Simulation summary

DFT-PBEsol run on V2CdBr6, Ti_V in a sheet, 1 in 10 finished: electron affinity χ = 3.80 eV
DFT-PBEsol run on Na2CuF4 (P21/c, No. 14), (010)-oriented surface, 13.8 Å film finished: largest atomic spin magnetic moment = 0.704 μ_B
PET-OMAD-S+D3(BJ) (machine-learned potential) run on CdHg4S2Se3 (Imm2, No. 44), (100)-oriented surface, 8.5 Å film finished: specific surface energy = 0.44 J/m²
hybrid DFT (HSE06) run on NbMo4 (I4/m), (100) surface, 10.6 Å film finished: vacuum work function = 4.20 eV
HSE03 run on Sr3Mg2Au3Sn (Amm2), (110) surface, 8.2 Å film (remark: doubtful: it includes the strain energy of another functional's geometry) finished: specific surface energy = 0.73 J/m²
vdW-DF-cx run on Hf3CuGa3 (C2/m), Ta substituting for Hf (9-fold site), 1 in 18 finished: density of states within about 0.4 eV of the Fermi energy = 0.566 states/eV per atom
optB88-vdW run on Cs2NaScH6, slab cut parallel to the (110) plane, about 9 Å thick, with I for the outermost H finished: density of states within about 0.2 eV of the Fermi energy = 0.456 states/eV per atom
DFT (r2SCAN) run on LaAg2SnGe (I4mm, No. 107) finished: formation energy per atom = -0.49 eV per atom
HSEsol run on CuP2BiSe6 (R-3), sheet, 1 layer (remark: doubtful) finished: electron affinity χ = 4.08 eV
hybrid DFT (HSE06) run on GaTaO4 (C2/m) finished: calculated bandgap energy = 5.39 eV; vs measured: GaTaO4 (P2/c): band gap 4.61 eV (powder, diffuse reflectance)
DFT-PBEsol run on YZrN2 (R-3m, No. 166) finished: density of states within about 0.4 eV of the Fermi energy = 0.220 states/eV per atom
hybrid DFT (HSE06) run on TiPtSi2 (Pmn21), (100) surface, 10.0 Å film finished: vacuum work function = 4.35 eV
SevenNet-0 (machine-learned potential) run on LiBaBi (P63/mmc, No. 194), (11-20)-oriented surface, 7.5 Å film finished: specific surface energy = 0.50 J/m²
HSEsol run on Ga2Ti2O7 (P21/c, No. 14), (010)-oriented surface, 4.9 Å film finished: calculated bandgap energy = 4.53 eV
MACE-MPA-0 (machine-learned potential) run on Ni4Zn3Ge (I4/mmm, No. 139) finished: lowest optical phonon frequency at Γ (imaginary shown as negative) = 123.1 cm^-1
r2SCAN+D3(BJ)+SOC run on MgYPt2 (Fm-3m, No. 225) finished: density of states within about 0.4 eV of the Fermi energy = 0.442 states/eV per atom
WC run on InAl7P4As4 (Pm, No. 6), neutral As_Al (site 7 of 7), 32-atom cell, from the pure elements (remark: doubtful: it includes the strain energy of another functional's geometry) finished: formation enthalpy = 2.32 eV
r2SCAN+rVV10 run on SiSSe (C2/m, No. 12), As_S, 25% As finished: total spin moment per cell = 1 μ_B, largest atomic spin magnetic moment = 0.356 μ_B
PBEsol+DMFT run on MnGa2SbO8 (Cmmm, No. 65) finished: long-time d-shell moment in the paramagnet (maximum over sites) = 2.279 μ_B, max. instantaneous d moment = 2.687 μ_B
r2SCAN+SOC run on PdPt2Sb2 (R-3m), Ga substituting for Sb, 1 in 14 (remark: doubtful: it includes the strain energy of another functional's geometry) finished: energy of substitution = 0.00 eV
HISS run on SnPtS2Se2 (Cm, No. 8), 2D sheet, 1 layer (remark: doubtful) finished: electron affinity χ = 4.30 eV
hybrid DFT (HSE06) run on MgY6Ru5 (Immm, No. 71) finished: calculated bandgap energy = 0.00 eV
DFT-PBEsol run on HfSeH2 (R3m, No. 160), neutral Va_Hf, 32-atom cell, from the pure elements finished: formation enthalpy = 6.28 eV
rev-vdW-DF2 run on BaCoNiP2, slab cut parallel to the (100) plane, about 8 Å thick, with Sr for the outermost Ba finished: vacuum work function = 4.11 eV